Computed values

SnO2 [No. 180] | PBE+D3 (remark: doubtful: it includes the strain energy of another functional's geometry) | energy per atom referenced to the P3221 structure: 100.5 meV/atom
defect chalcopyrite CdGa2Se4 | r²SCAN | CBM effective mass: 0.17 m₀ [observed: electron mass 0.14 m_e (single crystal, 13 K, analysis of measured exciton spectra)]
SnSi3O8 [No. 5] | GW (G0W0 from PBE) | computed VBM–CBM gap: 6.6 eV
CaMnSe3 [No. 87], +1.5% biaxial strain in the (110) plane | PBE (remark: not the ground state) | lattice parameter c: 11.40 Å
ScNbO4 [No. 115], at 16 GPa | HSE06 | computed minimum direct band gap: 3.683 eV [observed: ScNbO4 (monoclinic wolframite-type, P2/c) at ambient pressure: band gap 4.8 eV (powder, UV-vis diffuse reflectance)]
GaInO3 [No. 155], -1.5% uniaxial strain along [0001] | HSE06@PBE | computed VBM–CBM gap: 3.3 eV [observed: unstrained GaInO3 (β-Ga2O3 type, C2/m): band gap 3.3 eV (approximate)]
Mg3ZnO4 [No. 221], +1.5% shear strain between [001] and [110] | HSEsol | computed minimum direct band gap: 5.106 eV
alpha-Sc | r²SCAN | density of states within about 0.2 eV of the Fermi energy: 1.932 states/eV per atom | Fermi velocity averaged over the Fermi surface: 2.332 10⁵ m/s
Lu2GaAlO6 [R3] | HSEsol | computed minimum direct band gap: 5.801 eV
HfCrCN [No. 160] | MACE-MPA-0 (machine-learned potential) | K0: 236 GPa
rock-salt PbSe, +0.8% biaxial strain in the (001) plane | PBE | crystal density: 7.815 g/cc | avg. NN distance rNN: 3.101 Å | shortest Se nearest-neighbour distance: 3.101 Å | maximum distance from Se to its first-shell neighbors: 3.131 Å | lattice strain Δd/d0 of the (001) planes: -0.171 % [observed: unstrained PbSe (clausthalite, Fm-3m): density 8.1 g/cm³ (288 K)]
AuPdSn2 [No. 164] | PBEsol | density of states within about 0.2 eV of the Fermi energy: 0.354 states/eV per atom | Fermi velocity averaged over the Fermi surface: 9.389 10⁵ m/s
SnGe3Te4 [No. 6], +2% biaxial strain in the (001) plane | rev-vdW-DF2 | unit cell dimension a: 4.668 Å | b-axis length: 4.351 Å | lattice parameter c: 11.82 Å | crystal density: 5.857 g/cc | avg. NN distance rNN: 2.814 Å | shortest Te nearest-neighbour distance: 2.764 Å
Pt [No. 225] | PBE | elastic modulus C44: 71.11 GPa [observed: C44 77 GPa (extrapolated to 0 K)]
1T-NbTe2 [No. 164] | optB88-vdW | density of states within about 0.2 eV of the Fermi energy: 0.704 states/eV per atom | Fermi velocity averaged over the Fermi surface: 4.099 10⁵ m/s
InGa4AlAs6 [Cm] | PET-OMat-S (machine-learned potential) | formation energy from the elements: -0.3 eV atom⁻¹